Simulation summary

PdSn2 (Fm-3m) by MS0 → average DOS within approximately ±0.2 eV of the Fermi level 0.346 states/eV per atom, Fermi velocity averaged over the Fermi surface 10.01 10⁵ m/s
V2Ru3Zn (P4/mmm) by PBEsol+DMFT → computed E_gap 0.00 eV
Na7LiO4 (P-43m) by PBEsol+D3(BJ) → ω_max(Γ) of the simulation cell 400.3 cm^-1
In2Ga2STe3 (P3m1), +3% biaxial strain in (0001), no Poisson relaxation by r2SCAN+D3(BJ) → mean distance to the closest neighbouring atom 2.643 Å, shortest center-to-vertex distance in the Ga coordination polyhedron 2.441 Å, maximum first-shell bond length around gallium 2.709 Å
Zr2Ti2PbSb (I4mm) by DFT-r2SCAN → V/N 21.1 Å³/atom
TiS3 (Cmcm), +1.5% biaxial strain in the (010) plane, other dimensions held by HSE06+D3(BJ) → computed smallest valence-to-conduction band gap at the same k-point 1.004 eV, E_strain 3.622 meV atom⁻¹, mean in-plane stress σ_∥ (positive = tensile) 2.640 GPa [measured: unstrained TiS3 (P21/m): optical gap = 1.0 eV (rounded literature value)]
LaRhAs (I41md), -2.25% biaxial strain in the (001) plane by DFT-HSE06 → lowest ω_opt(Γ) (< 0 if imaginary) 73.51 cm^-1
Cu2ZnZrSe4 (I-42m), shear strain of +3% between the [001] and [100] directions by DFT-r2SCAN → mean distance to the closest neighbouring atom 2.442 Å, shortest center-to-vertex distance in the Zr coordination polyhedron 2.556 Å, maximum first-shell bond length around zirconium 2.566 Å